Computed values

With Boltzmann equation in PET-MAD, on a structure that the potential relaxed and DFT didn't, we obtain for monoclinic Zn<sub>2</sub>Te<sub>3</sub>O<sub>8</sub> (C2/c, no. 15) (temperature: 300) a directionally averaged lattice contribution to the thermal conductivity at room temperature (MLFF + BTE) of 1.90 W m⁻¹ K⁻¹, a mean lattice contribution to the thermal conductivity at room temperature with all elements monoisotopic (Boltzmann equation, machine-learnt potential) of 1.91 W m⁻¹ K⁻¹, a mean relative phonon linewidth at room temperature (BTE, machine-learning potential) of 3.52 %, a κ<sub>C</sub>/(κ<sub>P</sub> + κ<sub>C</sub>) at room temperature (phonon BTE, ML potential) of 21.53 %, a 4-phonon scattering normalised by total scattering for heat-transporting modes at room temperature (phonon Boltzmann equation, MLFF) of 11.6 % and a phonon MFP at 50% of cumulative κ<sub>L</sub> at room temperature from the Boltzmann transport equation with an MLIP of 13.9 nm.
Calculations on tetragonal Cu<sub>2</sub>HgZn<sub>2</sub>Si<sub>2</sub>Te<sub>8</sub> (P-4, no. 81) (temperature: 300) with r²SCAN yield a lattice thermal conductivity along the most conductive direction at room temperature (BTE, r2SCAN) of 2.86 W m⁻¹ K⁻¹, a Tr(κ<sub>L</sub>)/3 of the isotopically pure material at room temperature (BTE, r2SCAN functional) of 2.38 W m⁻¹ K⁻¹, a 4-phonon to total scattering rate ratio for heat-carrying modes (phonon BTE, r2SCAN, 300 K) of 14.9 %, a phonon mean free path at which the normalized cumulative κ<sub>L</sub> reaches 0.5 (BTE with r2SCAN, T = 300 K) of 63.4 nm, a lattice thermal conductivity along the a axis at room temperature from the Boltzmann transport equation with r2SCAN of 2.86 W m⁻¹ K⁻¹ and a BTE-calculated b-direction phonon thermal conductivity κ<sub>ph</sub> at room temperature in r2SCAN of 2.86 W m⁻¹ K⁻¹.
With r2SCAN+rVV10, we obtain for a (10-3)-oriented monoclinic La<sub>2</sub>In<sub>2</sub>BiSb<sub>3</sub> surface (Pm, no. 6) a surface formation energy of 0.79 J m-2.
With r²SCAN, we obtain for a (116)-oriented tetragonal LuCuAl<sub>4</sub> surface (I4/mmm, no. 139) a surface formation energy of 1.33 J m-2.
With HSE06, we obtain for MgZn7O8 (Cm) a calculated band-gap energy of 2.82 eV.
Calculations on rhombohedral PbHfO<sub>3</sub> (R3c, no. 161) with r²SCAN yield a static ε<sub>r</sub> of 66.3. Measurements on PbHfO3 (Pbam) find a static permittivity of 390 (300 K, at 100 kHz).
Calculations on hexagonal Na<sub>3</sub>Te<sub>2</sub>I (P6<sub>3</sub>/mmc, no. 194) with r2SCAN+rVV10 with the gap of HSE06, with independent particles yield a k<sub>film</sub>(193 nm) of 1.51 and a film RI at 193 nm of 2.32.
Calculations on KTaO3 (Pm-3m) (carriers: electrons) with HSE06 yield a m<sub>e</sub>* (HSE06 w/o SOC, lightest direction) of 0.46 m_e, a HSE06 conduction-band effective mass in the heavy-mass direction neglecting spin–orbit interaction of 0.46 m_e, an assured m*<sub>DOS</sub>,e (HSE06, no SOC) of 1.68 m_e, a conduction-band complexity factor from non-SOC HSE06 of 7.1, an assured n-type complexity factor calculated with HSE06 neglecting spin-orbit interaction of 7.1 and a smallest direct gap from the lowest conduction band to the next higher band near the conduction band minimum (HSE06, no spin-orbit coupling) of 0.00 eV.
With r2SCAN with independent particles and HSEsol's gap, where absorption reaches 1 per μm, we obtain for monoclinic RhSiTe (P2<sub>1</sub>/c, no. 14) (gap: own, wavelength: 2000, thickness: 500) (remark: by direct transitions alone, 0.31 eV above the indirect gap) an optical absorption edge taken at α = 1 μm⁻¹ of 1.35 eV.
With r²SCAN, we obtain for monoclinic LiSc<sub>3</sub>As<sub>2</sub>TeS (P2<sub>1</sub>/m, no. 11) a shear modulus of 29 GPa and an E-modulus of 75 GPa.
With r²SCAN, we obtain for HfNb8Cd9 (Amm2) a mean atomic volume of 20.1 A^3/atom.
With r2SCAN+rVV10, we obtain for BeIn2GeN4 (I-4) a bulk modulus B<sub>0</sub> of 172 GPa.
With r2SCAN+rVV10, we obtain for tetragonal CrO<sub>2</sub> (I4/m, no. 87) a net magnetization of 0.67 μ_B/atom. As measured, CrO2 (tetragonal, P42/mnm) has a saturation moment per atom of 0.667 μB (low temperature).
Calculations on rhombohedral HgZnTe<sub>2</sub> (R3m, no. 160) with HSE06 yield a calculated band-gap energy of 0.77 eV.
Calculations on CaMgMnTi3O8 (R3m) with r²SCAN yield a mass per unit volume of 4.00 g cm⁻³, an energy relative to competing phases of 108 meV/atom, a cohesive energy of 6.13 eV/atom and a density of states at the Fermi energy of 0.20 per eV per atom.
With r²SCAN, we obtain for orthorhombic Sc<sub>2</sub>S<sub>3</sub> (Immm, no. 71) a net magnetization of 0.00 μ_B/atom.
With r2SCAN+U, we obtain for triclinic Na<sub>5</sub>Mn<sub>2</sub>AlF<sub>12</sub> (P-1, no. 2) a mean atomic volume of 12.2 A^3/atom.
Calculations on LiInTi2O6 (Pmc21) with HSE06 yield a calculated direct gap E<sub>g</sub>^dir of 4.81 eV.
Calculations on a (20-1)-oriented triclinic LiBe<sub>5</sub>NOF<sub>12</sub> surface (P1, no. 1) with r2SCAN+rVV10 (remark: may be polar) yield a surface formation energy of 0.51 J m-2.
Calculations on Mg2OS (Pmmn) with r²SCAN yield a mass per unit volume of 2.90 g cm⁻³, an energy relative to competing phases of 68 meV/atom and a cohesive energy of 4.56 eV/atom.
With r2SCAN+rVV10, we obtain for RbLaIn4I8 (I-4) a pressure coefficient of the mean refractive index of 95.34 10⁻³ per GPa, a maximum stress-optic coefficient of 63.32 per TPa, a largest longitudinal-mode acousto-optic figure of merit of 415.08 10⁻¹⁵ s³/kg and a maximum n⁷p²/(ρv) for Brillouin scattering of 3238 10⁻⁹ m² s/kg.
Calculations on trigonal Pt<sub>2</sub>SnS<sub>6</sub> (P-31m, no. 162) (temperature: 300) with r2SCAN+rVV10 yield a lattice thermal conductivity along the most conductive direction at room temperature (BTE, r2SCAN) of 52.22 W m⁻¹ K⁻¹, a Tr(κ<sub>L</sub>)/3 of the isotopically pure material at room temperature (BTE, r2SCAN functional) of 36.51 W m⁻¹ K⁻¹, a 4-phonon to total scattering rate ratio for heat-carrying modes (phonon BTE, r2SCAN, 300 K) of 4.9 %, a phonon mean free path at which the normalized cumulative κ<sub>L</sub> reaches 0.5 (BTE with r2SCAN, T = 300 K) of 148.9 nm, a lattice thermal conductivity along the a axis at room temperature from the Boltzmann transport equation with r2SCAN of 52.22 W m⁻¹ K⁻¹ and a BTE-calculated b-direction phonon thermal conductivity κ<sub>ph</sub> at room temperature in r2SCAN of 52.22 W m⁻¹ K⁻¹.
With Meep, on r2SCAN, we obtain for NpB12 (Fm-3m) a 365 nm extinction ratio as a wire-grid polarizer of 25.4 dB and a WGP transmittance at 365 nm of 65 %.
Calculations on monoclinic YRhB<sub>2</sub>O<sub>6</sub> (C2/c, no. 15) with r²SCAN yield a mass per unit volume of 5.59 g cm⁻³, an energy relative to competing phases of 63 meV/atom and a cohesive energy of 6.40 eV/atom.
Calculations on a (100)-oriented tetragonal Ba<sub>4</sub>PtBi<sub>2</sub> surface (I-42d, no. 122) with r2SCAN+rVV10 yield an ionization potential (IP) of 3.16 eV.
Calculations on orthorhombic LuMnO<sub>3</sub> (Pnma, no. 62) with r2SCAN+U yield a mean atomic volume of 11.0 A^3/atom. Experimentally, LuMnO3 (P63cm) has a volume of 11.96 Å³/atom (293 K, diffraction).
Calculations on calcite LuBO<sub>3</sub> (R-3c, no. 167) with r²SCAN yield a calculated band-gap energy of 5.71 eV.
Calculations on tetragonal Mn<sub>2</sub>FeSi<sub>6</sub> (P4/mmm, no. 123) with r²SCAN yield a mass per unit volume of 4.89 g cm⁻³, an energy relative to competing phases of 57 meV/atom, a cohesive energy of 4.54 eV/atom and a density of states at the Fermi energy of 0.37 per eV per atom.
With r²SCAN, we obtain for orthorhombic OsIr (Pmma, no. 51) a mass per unit volume of 22.52 g cm⁻³, a cohesive energy of 7.60 eV/atom and a density of states at the Fermi energy of 0.77 per eV per atom.
Calculations on rhombohedral ThMg<sub>3</sub>Ru<sub>4</sub> (R-3m, no. 166) with r²SCAN yield a shear modulus of 68 GPa and an E-modulus of 174 GPa.
With r²SCAN, we obtain for a (100)-oriented monoclinic TiSi<sub>39</sub>C<sub>40</sub> surface (Pm, no. 6) (remark: may be polar) a surface formation energy of 3.28 J m-2.
Calculations on Ba2MgTaO6 (Fm-3m) with r2SCAN, from the Fermi surface yield an average Drude plasma frequency of 1.82 eV.